formula	symmetry	case	method	result	expt.
MnAs2Se2	P-3m1	-	rev-vdW-DF2	net magnetization 0.44 μ_B/atom	-
V2N (divanadium nitride)	I41/amd	-	MACE-MPA-0 (machine-learned potential)	formation energy per atom -0.87 eV/atom	V2N (P-31m): formation enthalpy = -264.5 kJ/mol (298 K)
LaCoNb2O7Br	P4/mmm	-0.75% biaxial strain in the (001) plane	DFT-r2SCAN	atomic volume 14.8 Å3/atom	-
MoRu2Al6	Fmmm	-	PET-OMat-S (machine-learned potential)	formation energy per atom -0.47 eV/atom	-
CdSnAsSb	Cc	+2% uniaxial strain along [001], other dimensions held	DFT-r2SCAN	ΔE vs. the undeformed cell 2.995 meV/atom; longitudinal stress in uniaxial tension (+) or compression (−) 1.612 GPa	-
CdI3	C2	-	DD-r2SCANH	calculated minimum vertical band gap 3.525 eV; 50th-percentile optical transition energy 7.280 eV	-
CaSr2PdO5	Immm	-	vdW-DF	N(E) within ~0.2 eV of EF 0.240 states/eV per atom	-
Co6PtGe4	P3m1	-1.5% biaxial strain in the (0001) plane	DFT-PBEsol	N(E) within ~0.4 eV of EF 1.070 states/eV per atom; spin polarization P close to the Fermi level -34.58 %; largest atomic spin magnetic moment 1.318 μB; ΔE vs. the undeformed cell 5.930 meV/atom; mean in-plane stress (negative in compression) -4.803 GPa	-
HfMoWN3	Imm2	7.5 GPa	DFT-PBEsol	atomic volume 10.7 Å3/atom	-
Ti2Sn3	Fdd2	-	PET-OMat-S (machine-learned potential)	lowest Γ-point phonon frequency excluding acoustic modes (imaginary reported as negative) 47.44 1/cm	-
Hf2TiCrN4	Imma	62% unlike-species pairs, Imma ordering	SOGGA11	N(E) within ~0.4 eV of EF 0.447 states/eV per atom; spin polarization P close to the Fermi level -14.46 %; largest atomic spin magnetic moment 1.301 μB	-
Mg2SSe	P3m1	-	DFT-r2SCAN	calculated minimum vertical band gap 3.541 eV	-
C11b molybdenum digermanide	-	under biaxial strain of -2.4% in the (100) plane	DFT-r2SCAN	atomic volume 14.5 Å3/atom	unstrained MoGe2 (Pnma): volume = 15.65 Å³/atom (diffraction)
ordered PbS0.75Te0.25	Amm2	-	DFT-r2SCAN	atomic volume 28.9 Å3/atom	-
ordered InP0.6As0.4	C2	-	DFT-r2SCAN	reciprocal of the direction-averaged inverse hole effective mass 0.113 m0	-
SrMg2Hg2	I4/mmm	+2.4% equibiaxial strain in (100), other strain components zero	DFT-r2SCAN	calculated band-gap energy 0.00 eV	-
TaNbCo4	P-6m2	-	DFT-r2SCAN	density 10.86 g/cc; ⟨dNN⟩ 2.507 angstrom; a-axis length 4.784 angstrom; c-axis lattice parameter 15.72 angstrom	-
ZrGaAl2	P4/mmm	-	DFT-r2SCAN	K0 107 GPa	-
MgZn3STe3	Amm2	-1% uniaxial strain along [100]	MS2	calculated band-gap energy 0.73 eV	-
TaTiNb5Pd	Immm	-	DFT-r2SCAN	atomic volume 17.3 Å3/atom	-
V6RuCo	Pm-3	-	PET-OMat-S (machine-learned potential)	K0 211 GPa	-
Ni2PSb2Cl	P21	-	PET-OMat-S (machine-learned potential)	atomic volume 18.3 Å3/atom	-
ordered In0.75Ga0.25Te0.25Se0.75	Pm	39% unlike-species pairs, Pm ordering	rev-vdW-DF2	a-axis length 7.035 angstrom; length of lattice vector b 4.077 angstrom; c-axis lattice parameter 17.05 angstrom; density 5.337 g/cc; ⟨dNN⟩ 2.659 angstrom; angle β between the conventional lattice vectors a and c 97.75 degrees	-
CrCo2Te4	C2/m	-	DFT-r2SCAN	N(E) within ~0.2 eV of EF 0.355 states/eV per atom; spin polarization P close to the Fermi level 67.88 %; largest atomic spin magnetic moment 2.976 μB	-
Mg2TiO4 (dimagnesium titanate)	Imma	12 GPa	DFT-HSE06	largest Mg–ligand distance in the first coordination shell 2.073 angstrom; relative volume change -6.563 %	-
LaLiCu2Ni2	P-3m1	under biaxial strain of +1% in the (10-10) plane	DFT-r2SCAN	N(E) within ~0.2 eV of EF 0.531 states/eV per atom; ΔE vs. the undeformed cell 0.981 meV/atom; mean in-plane stress (negative in compression) 1.129 GPa	-
AsSF	P21	-	AFQMC	energy of cohesion 3.301 eV/atom	-
Li3YBi2	P-3m1	-	rev-vdW-DF2	N(E) within ~0.2 eV of EF 0.083 states/eV per atom	-
CsBrF6 (cesium hexafluorobromate(V))	R-3m	-	DFT-r2SCAN	C33 22.29 GPa; C44 7.06 GPa; VRH Poisson's ratio 0.315; longitudinal wave speed cL in a polycrystal 2.439 km/s; polycrystalline shear wave velocity 1.267 km/s; ΘD (elastic) 159.9 K	-
Sn	R-3m	-	BEEF-vdW	atomic volume 28.8 Å3/atom	Sn (I41/amd): volume = 27.05 Å³/atom (diffraction)
Fe2Ni7	P-62m	under biaxial strain of -1.2% in the (10-10) plane	DFT-r2SCAN	N(E) within ~0.2 eV of EF 0.787 states/eV per atom; spin polarization P close to the Fermi level -64.75 %; largest atomic spin magnetic moment 2.953 μB; ΔE vs. the undeformed cell 4.112 meV/atom; mean in-plane stress (negative in compression) -4.791 GPa	-
Eu2Au4GaGe3	P-4m2	-	MS-B86bl	N(E) within ~0.2 eV of EF 1.083 states/eV per atom; spin polarization P close to the Fermi level 63.03 %; largest atomic spin magnetic moment 6.514 μB	-